BaSrZr2O6 (space group P4/mmm, No. 123) (-0.75% equibiaxial strain in (001)) was studied in DFT (PBE), where its atomic volume equals 14.7 Å³ per atom.

In the lab, BaMnSb2 (I4/mmm) shows an ordered moment of 3.95 μB (for Mn, at 4 K, by neutron diffraction, on a single crystal). BaMnSb2 (space group I4/mmm, No. 139) was studied in DFT (LDA), where its largest on-site spin moment equals 3.962 Bohr magnetons.

A two-dimensional crystal of ordered In0.5Ga0.5Se was studied in DFT (PBEsol), where its average in-plane Young's modulus of the sheet equals 59.15 N/m.

When TiF3 (R-3c) is measured, the volume is 14.53 Å³/atom (diffraction). TiF3 (titanous fluoride) (space group Pm-3m, No. 221) was studied in DFT (PBE), where its atomic volume equals 15.4 Å³ per atom.

MoRe6Co (space group P-6m2, No. 187) (+3% equibiaxial strain in (11-20), other strain components zero) was studied in MACE-MPA-0 (machine-learned potential), where its energy relative to the unstrained structure equals 52.35 meV/atom and its average in-plane stress (tensile positive) equals 17.48 GPa.

ordered Ta1.5Nb0.5O5 (space group Amm2, No. 38) (+1.5% axial strain along [100] at fixed cross-section) was studied in hybrid DFT (HSE06), where its theoretical E_g (direct) equals 4.140 eV.

Within DFT (PBEsol), Li2TiWO6 (space group R3, No. 146) is found to have a theoretical E_g (direct) of 2.943 eV.

Within DFT (PBE), antifluorite dipotassium monosulfide is found to have a frequency of the lowest Γ-point optical mode (negative values denote imaginary frequencies) of 125.6 1/cm and a mean clamped-ion dielectric constant of 3.098.

Within PET-MAD-S 1.6 (machine-learned potential), TiSi2-type titanium digermanide (sheared by +1.8% between the [010] and [001] axes) is found to have an energy relative to the unstrained structure of 1.109 meV/atom and a shear stress component of 1.292 GPa.

Within SCAN, CsKMnH6 (space group F-43m, No. 216) is found to have a magnetization M of 0.33 μB/atom.

Cs2O (dicesium oxide) (space group R-3m, No. 166) (uniaxial strain ∥ [1-100]: +3%) was studied in DFT (PBE), where its frequency of the lowest Γ-point optical mode (negative values denote imaginary frequencies) equals 46.65 1/cm.

β-indium(II) selenide was studied in r2SCAN+D3(BJ)-ATM, where its frequency of the lowest Γ-point optical mode (negative values denote imaginary frequencies) equals 16.18 1/cm.

MgCd2O3 (space group Cmc21, No. 36) was studied in DFT (PBE), where its atomic volume equals 15.3 Å³ per atom.

Within SCAN, Ta2ZnSn (space group Pmmm, No. 47) (+1.6% equibiaxial strain in (001), other strain components zero) is found to have a density of electronic states g(E) within roughly 0.2 eV on either side of the Fermi level of 0.510 states/eV per atom.

Ba2PbSnO6 (space group Fm-3m) was studied in DFT (r2SCAN), where its frequency of the lowest Γ-point optical mode (negative values denote imaginary frequencies) equals -103.9 1/cm.

Within PET-MAD-S 1.6 (machine-learned potential), Y2PF3 (space group Cmmm, No. 65) is found to have a B_0 of 64 GPa.

Within DFT (PBEsol), InGa2Al2N5 (space group Cm, No. 8) (uniaxial strain ∥ [001]: +0.8%) is found to have an atomic volume of 11.7 Å³ per atom.

A two-dimensional crystal of Sn6MgZnO8 (in-plane ε_xx = ε_yy = +4%) was studied in DFT (r2SCAN) (remark: doubtful), where its VBM depth below vacuum equals 4.93 eV.

Within WC, vacancy-ordered double perovskite Cs2PtCl6 (space group Fm-3m) (+1% uniaxial strain along [111], other dimensions held) is found to have a m_h* (harmonic average over directions) of 3.382 mₑ.

Within DFT (PBEsol), PbCd2S3 (space group Cmmm, No. 65) is found to have an atomic volume of 24.2 Å³ per atom.

Zn2InAl3O8 (space group Cm, No. 8) (uniaxial strain ∥ [100]: +2%) was studied in PW91, where its electron effective mass m* equals 0.28 mₑ.

Within DFT (PBE), GaAlP2 (space group P3m1) is found to have an atomic volume of 20.9 Å³ per atom.

Within DFT (PBEsol), WReO6 (space group P4/mmm, No. 123) (remark: doubtful) is found to have a formation enthalpy of -1.92 eV per atom.

PbCaSn2O6 (space group P4/mmm, No. 123) was studied in DFT (LDA), where its elastic constant C33 equals 335.2 GPa, its elastic constant C44 equals 73.71 GPa, its Poisson's ratio from the Hill-averaged bulk and shear moduli equals 0.281, its polycrystalline P-wave velocity equals 6.302 km/s, its isotropic aggregate V_S equals 3.477 km/s and its θ_D from the mean sound velocity equals 492.3 K.